PBEsol run on N1 Sc2 Se1 [P4/mmm, No. 123] (remark: doubtful) finished: DOS near EF (about ±0.4 eV) = 0.299 states/eV per atom
LAK run on Be1 Hg1 S2 [R3m, No. 160], ε = +3.6% along [0001], all other strain components zero finished: hole conductivity effective mass (directional harmonic mean) = 0.419 m_0, total energy per atom referenced to zero strain = 13.28 meV per atom, σ (uniaxial, tension positive) = 5.734 GPa
PBE run on Cu3Au-type TiPt3 finished: softest optical mode frequency at q = 0 (negative if unstable) = 96.84 cm^-1
PBE run on Lu [P63/mmc], at 1.5 GPa finished: DOS near EF (about ±0.2 eV) = 1.652 states/eV per atom, average vF = 3.154 10⁵ m/s
PBE run on CsCl-type CaPd [Pm-3m, No. 221] finished: B0 = 55 GPa
PBEsol run on LaLuV2O8 [I-4m2] finished: electron band mass = 1.16 m_0
PBEsol run on tetragonal Pt2Si, (001) in-plane biaxial strain of +0.5% finished: phonon-induced electrical resistivity parallel to the basal plane at 300 K = 4.870 μΩ-cm, ρph(300 K) along c = 3.675 μΩ-cm, EPC constant λ = 0.276, electron MFP at 300 K = 35.35 nm; vs expt.: Pt2Si (I4/mmm): resistivity = 35.2 μΩ cm (film, 295 K, four-point probe)
HSEsol run on Al1 N2 Sc1 [P-4m2, No. 115] finished: calculated electronic band gap = 3.34 eV
PBE run on Al2AsSb [P-4m2] finished: softest optical mode frequency at q = 0 (negative if unstable) = 81.95 cm^-1
MACE-MPA-0 (machine-learned potential) run on NiAs-type NiTe [P63/mmc] finished: average volume per atom = 18.7 A^3/atom; vs expt.: volume = 18.45 Å³/atom (diffraction)
PBEsol run on ZrSc3Ru4 [Im-3m] finished: B0 = 170 GPa
PET-OMAD-S (machine-learned potential) run on delafossite CuGaO2 (remark: without LO-TO splitting) finished: top zone-centre optical mode = 696 cm^-1; vs expt.: highest zone-centre phonon = 729 cm⁻¹ (rhombohedral delafossite, Raman spectroscopy)